DFT results

According to revPBE, a thin (110)-oriented layer of scandium nitride ScN (≈10 Å thick, Sc → Zr substitution at the outermost Sc sites) has an electron work function of 2.21 eV. According to PBE+D3(BJ), 3R-NbSe2 [R3m] has a mean atomic volume of 21.0 Å³ per atom. When NbSe2 (R3m) is measured, the volume is 21.62 Å³/atom (diffraction).